Q: What does r2SCAN+rVV10 give for FeNiRb₂Se₄ (Fddd)?
A: The J_s is 0.10 T.

Q: What does r2SCAN+rVV10 give for BiMgY₂ (P4/mmm)?
A: The reflectance dip wavelength is 600 nm and the reflectance at the dip minimum is 49 %.

Task: estimate the r²SCAN result for Cu₂SSe₂Zr (C2/m).
Answer: EFG V_zz (Zr) -4.63 ×10²¹ V/m², EFG asymmetry (Zr) 0.32, abs(C_Q) for Zr 19.7 MHz, highest NQR transition frequency for Zr 5.80 MHz, EFG V_zz (S) -4.93 ×10²¹ V/m² and EFG asymmetry (S) 0.59

Task: estimate the r²SCAN result for Mg15In4Sn (P4/mmm).
Answer: formation energy -0.1 eV atom⁻¹

Q: What does r²SCAN give for AlLi₃S₆Y₂ (C2/m)?
A: The EFG V_zz (Y) is 2.15 ×10²¹ V/m², the EFG asymmetry (Y) is 0.09, the EFG V_zz (Al) is -0.31 ×10²¹ V/m², the EFG asymmetry (Al) is 0.46, the abs(C_Q) for Al is 1.11 MHz and the highest NQR transition frequency for Al is 0.322 MHz.

Q: What does r2SCAN+rVV10 give for Cl₆Fr₂LiTl (Fm3̄m)?
A: The EFG V_zz (Fr) is 0.00 ×10²¹ V/m², the EFG V_zz (Li) is 0.00 ×10²¹ V/m², the EFG V_zz (Tl) is 0.00 ×10²¹ V/m², the EFG V_zz (Cl) is 14.8 ×10²¹ V/m², the EFG asymmetry (Cl) is 0.00 and the abs(C_Q) for Cl is 29.3 MHz.

Q: What does r²SCAN give for Pd4CuSn (C2/m)?
A: The interband imaginary permittivity ε″ at 0.5 eV is 44, the interband imaginary permittivity ε″ at 0.75 eV is 37, the interband imaginary permittivity ε″ at 1 eV is 28, the interband imaginary permittivity ε″ at 1.25 eV is 23, the interband imaginary permittivity ε″ at 1.5 eV is 20 and the interband imaginary permittivity ε″ at 2 eV is 14.

Task: estimate the r²SCAN result for PPbPd₅ (P4/mmm).
Answer: interband imaginary permittivity ε″ at 3 eV 12 and interband imaginary permittivity ε″ at 5 eV 6.5

Task: estimate the r2SCAN+rVV10 shifted to the HSE06 gap result for C₈H₆Br₂O₂ (P2₁/c).
Answer: direct absorption edge (α = 1 μm⁻¹) 4.10 eV, calculated E_onset − E_g 0.09 eV, direct absorption edge (α = 10 μm⁻¹) 4.27 eV, direct contribution to the absorption coefficient at 589 nm 0.00 per μm and photovoltaic efficiency limit of a 0.5 μm film from direct optical transitions 0.0 %

Task: estimate the r²SCAN result for As₂C₂CrTi₃ (P3m1).
Answer: formation energy -0.8 eV atom⁻¹

Task: estimate the r²SCAN result for L12 FePd₃ (Pm3̄m).
Answer: single-crystal elastic constant C11 249 GPa, single-crystal elastic constant C12 157 GPa and single-crystal elastic constant C44 100 GPa
In the lab, it shows a C11 of 206 GPa (L12 ordered (Cu3Au type), 80 K) and a C44 of 90 GPa (L12 ordered (Cu3Au type), 80 K).

Q: What does r²SCAN give for TiAl (titanium monoaluminide) (Pnma)?
A: The worst-axis resistivity scaling figure of merit ρ_0 × λ is 37.4 ×10⁻¹⁶ Ω m².

Task: estimate the r²SCAN result for Y5Cu2Sb (I4/mcm).
Answer: per-atom electron population of the occupied Sb(5p) states 3.9 and E_F-referenced center of mass of the occupied Sb 5p partial DOS -3.13 eV

Q: What does r²SCAN give for Ag₂Pd₉Sb (P4/mmm)?
A: The cell volume per atom is 16 Å^3/atom.

Q: What does r²SCAN give for CSnV₃ (Cmcm)?
A: The single-crystal elastic constant C44 is 81.7 GPa, the single-crystal elastic constant C55 is 87.9 GPa and the single-crystal elastic constant C66 is 96.8 GPa.

Task: estimate the r²SCAN result for Mg₃N₆NbZr₂ (C2/m) (remark: metallic, and in good metals electrons carry most of the heat).
Answer: Pugh's ratio B/G 1.40, compressional wave velocity 8.51 km/s, transverse sound velocity 5.14 km/s, average sound velocity 5.68 km/s, characteristic Debye temperature Θ 759 K and κ_ph,min 2.1 W/(m K)

Task: estimate the r²SCAN result for O₉Pu₂Rb₃Tl (P3̄m1).
Answer: m_e* 3.90 mₑ

Q: What does r²SCAN give for AgInY (P6̄2m)?
A: The R at λ = 450 nm is 46 %, the R at λ = 550 nm is 49 %, the R at λ = 633 nm is 56 % and the R at λ = 650 nm is 55 %.

Task: estimate the r²SCAN result for NbV5Fe6 (Cmmm).
Answer: cell volume per atom 13 Å^3/atom

Q: What does r2SCAN shifted to the HSE06 gap give for Ba3CaTiWO9 (P63mc)?
A: The refractive index perpendicular to the c axis at 589 nm is 2.09 and the c-axis refractive index at 589 nm is 2.05.

Q: What does r2SCAN shifted to the HSE06 gap give for Ca₂SiO₄ (C2S) (P2₁/m)?
A: The direct absorption edge (α = 1 μm⁻¹) is 6.53 eV, the calculated E_onset − E_g is 0.08 eV, the direct absorption edge (α = 10 μm⁻¹) is 7.62 eV, the direct contribution to the absorption coefficient at 589 nm is 0.00 per μm and the photovoltaic efficiency limit of a 0.5 μm film from direct optical transitions is 0.0 %.

Q: What does r²SCAN give for In₅La₆Zn (Cmmm)?
A: The formation energy is -0.6 eV atom⁻¹.

Task: estimate the r²SCAN result for GeLaTi (P4/nmm).
Answer: shortest Ti–Ge bond length 2.72 Å and shortest La–Ge bond length 3.15 Å

Q: What does r²SCAN give for AgF₄LiO₄V₂ (P2/c)?
A: The bandgap pressure coefficient α_P is -39.3 meV/GPa, the calculated band gap volume deformation potential is 2.45 eV, the calculated derivative of the smallest direct gap with respect to ln V is 2.39 eV and the K is 62.3 GPa.